Calculations on BaEr2ZnO5 [Pnma] with HSE06 (remark: of the electrons alone, at long wavelengths) yield a refr. index of 1.99 and an optical birefringence of 0.0152. Calculations on ZnTe with HSE06+D3 (remark: of the electrons alone, at long wavelengths) yield a refr. index of 2.71 and an optical birefringence of 0.000. Experimentally, it has a refractive index of 2.79 (at 1000 nm, 298 K). Calculations on AlSb with HSE06+D3 (remark: of the electrons alone, at long wavelengths) yield a refr. index of 3.13 and an optical birefringence of 0.000. In the lab, AlSb (F-43m) shows a refractive index of 3.4 (approximate). Calculations on monoclinic LaNbO₄ with BLYP (remark: of the electrons alone, at long wavelengths) yield a refr. index of 2.11 and an optical birefringence of 0.0576. In the lab, it shows a refractive index of 2.077 (fergusonite, single crystal, least principal value). With r²SCANh, we obtain for aragonite (CaCO₃) (remark: of the electrons alone, at long wavelengths) a refr. index of 1.64 and an optical birefringence of 0.150. Experiment gives it a refractive index of 1.63 (aragonite, at 589 nm, average over directions) and a size of the birefringence of 0.155 (aragonite, at 589 nm). With r2SCAN, we obtain for BaZnF4 [Cmc21] (remark: of the electrons alone, at long wavelengths) a refr. index of 1.55 and an optical birefringence of 0.0314. Experiment gives it a refractive index of 1.507 (at 1060 nm, middle principal value). Calculations on monoclinic BiMnO₃ [#15] (on the r2SCAN+U structure) with PBEsol+U (remark: on the structure from r²SCAN+U, of the electrons alone, at long wavelengths) yield a refr. index of 3.37 and an optical birefringence of 0.244. With PBEsol, we obtain for ZrSiO4 [I41/amd] (remark: of the electrons alone, at long wavelengths) a refr. index of 2.05 and an optical birefringence of 0.0554. As measured, ZrSiO4 (I41/amd) has a refractive index of 1.923 (zircon, at 589.3 nm, 293 K) and a size of the birefringence of 0.059 (zircon, at 589 nm, high type). With HSE06, we obtain for scheelite-type SrMoO₄ [#88] (remark: of the electrons alone, at long wavelengths) a refr. index of 1.81 and an optical birefringence of 0.00132. Measurements on it find a refractive index of 1.91 (at 589 nm). With r²SCAN with independent particles and G0W0's gap, at 589 nm, we obtain for NaCl (on the r2SCAN structure) a refr. index of 1.52 and an optical birefringence of 0.000. When it is measured, the refractive index is 1.542 (powder, at 589 nm, grain immersion in white light). With r2SCAN, we obtain for PbF2 [Fm-3m] (on the r2SCAN+rVV10 structure) (remark: of the electrons alone, at long wavelengths) a refr. index of 1.79 and an optical birefringence of 0.000. Experimentally, it has a refractive index of 1.7599 (β, at 643.847 nm, 291.65 K). With r²SCAN with independent particles and HSE06's gap, at 589 nm, we obtain for cubic In₂O₃ (on the r2SCAN structure) a refr. index of 2.05 and an optical birefringence of 0.000. Experimentally, it has a refractive index of 2.08 (cubic, Tl2O3 type, at 589.3 nm). With r²SCAN with independent particles and HSE06's gap, at long wavelengths, we obtain for B1 MgS (on the r2SCAN structure) a refr. index of 2.25 and an optical birefringence of 0.000. In the lab, it shows a refractive index of 2.27 (halite structure, at 589 nm). Calculations on ZnCr2O4 [Fd-3m] (on the r2SCAN+U structure) with r²SCAN+U with independent particles and G0W0's gap, at long wavelengths yield a refr. index of 2.12 and an optical birefringence of 0.00552. With HSE06, we obtain for BaGd₂CuO₅ [#62] (on the r2SCAN+U structure) (remark: on the structure from r²SCAN+U, of the electrons alone, at long wavelengths) a refr. index of 2.08 and an optical birefringence of 0.0621. Calculations on cubic diamond (C) with B3LYP (remark: of the electrons alone, at long wavelengths) yield a refr. index of 2.35 and an optical birefringence of 0.000. As measured, it has a refractive index of 2.42 (diamond, average index). As measured, C (graphite, P63/mmc) has a size of the birefringence of 0.5 (single crystal). With r2SCAN, we obtain for CaGa₂O₄ [#33] (on the r2SCAN+D4 structure) (remark: of the electrons alone, at long wavelengths) a refr. index of 1.82 and an optical birefringence of 0.0435. Experiment gives CaGa2O4 (phase not stated) a refractive index of 1.778 (at 589 nm, greatest principal value). With r²SCANh, we obtain for rocksalt LiH (remark: of the electrons alone, at long wavelengths) a refr. index of 1.95 and an optical birefringence of 0.000. When LiH (Fm-3m) is measured, the refractive index is 1.9 (prism indices at 436-589 nm extrapolated to infinite wavelength). With r²SCAN+U with independent particles and G0W0's gap, we obtain for NaV₂O₅ [#59] (on the r2SCAN+U structure) (remark: at long wavelengths) a refr. index of 2.40 and an optical birefringence of 0.884. With PBE+D3, we obtain for Mg2Si [Fm-3m] (remark: of the electrons alone, at long wavelengths) a refr. index of 3.86 and an optical birefringence of 0.000. Experiment gives it a refractive index of 4 (at 550 nm, approximate value). Calculations on LiMgVO₄ [#63] (on the r2SCAN+rVV10 structure) with r2SCAN (remark: of the electrons alone, at long wavelengths) yield a refr. index of 1.85 and an optical birefringence of 0.0218. With LDA, we obtain for zabuyelite (Li₂CO₃) (remark: of the electrons alone, at long wavelengths) a refr. index of 1.59 and an optical birefringence of 0.148. Measurements on it find a refractive index of 1.43 (monoclinic, at 589 nm, lower of two listed values). With revPBE+D3, we obtain for Be2SiO4 [R-3] (remark: of the electrons alone, at long wavelengths) a refr. index of 1.69 and an optical birefringence of 0.0164. In experiments on it, the refractive index is 1.66 (at 589.3 nm) and the size of the birefringence is 0.016 (phenakite, single crystal, at 589 nm). With PBE+D3, we obtain for MgNb2O6 [Pbcn] (remark: of the electrons alone, at long wavelengths) a refr. index of 2.21 and an optical birefringence of 0.220.